CaMgVI6 [#149], (0001)-plane biaxial strain: +2% by HSE06+D3 → unit-cell parameter a 7.502 Å, unit cell dimension c 7.018 Å, mass density 4.256 g cm⁻³, mean nearest-neighbour (NN) spacing 2.929 Å, shortest Mg nearest-neighbour distance 2.952 Å, longest Mg–X distance (X = first-shell neighbor) 2.952 Å
SiO2 [#82] by DFT (r2SCAN) → maximum phonon frequency at Γ (simulation cell) 1190 cm^-1
In3BSbPAs2 [#8] by DFT (PBEsol) (remark: without LO-TO splitting) → maximum zone-center phonon frequency (no LO-TO splitting) 602 cm^-1
VRh3Ga2 [P4/mmm] by HSEsol → calculated Eg 0.00 eV
LuAg2In [#139] by DFT (r2SCAN) → mean atomic volume 20.2 Å³/atom
Ba3Pt3AlZn2In3 [#8] by DFT (r2SCAN) (remark: doubtful) → enthalpy of mixing ΔH_mix from the R3m end members BaPtZnIn and BaPtAlIn -6.195 meV atom⁻¹
Ca2InSbO6 [#12], (100)-plane biaxial strain: +1.6% by RS-DDH → calculated minimum direct energy gap 4.606 eV; vs measured: unstrained Ca2InSbO6 (P21/c): band gap = 4.5 eV (powder, diffuse reflectance)
BaPbNb2O6 [#225], under 7.5 GPa by DFT (PBEsol) → calculated Eg 0.00 eV
Cs4Hg2PAs [#187] by HSEsol → calculated Eg 0.00 eV
Ni9InSb2 [#164] by PBEsol+DMFT → largest persistent d-electron local moment in the paramagnet 0.086 μB, highest instantaneous on-site magnetic moment of the d electrons 0.985 μB, mass enhancement factor 1.505
Co6ZnGaGe4 [#191] by DFT-LDA → magnetization M 0.06 μB per atom
ZrTiSi [P4/nmm] by PET-OMat-S (machine-learned potential) → mean atomic volume 17.7 Å³/atom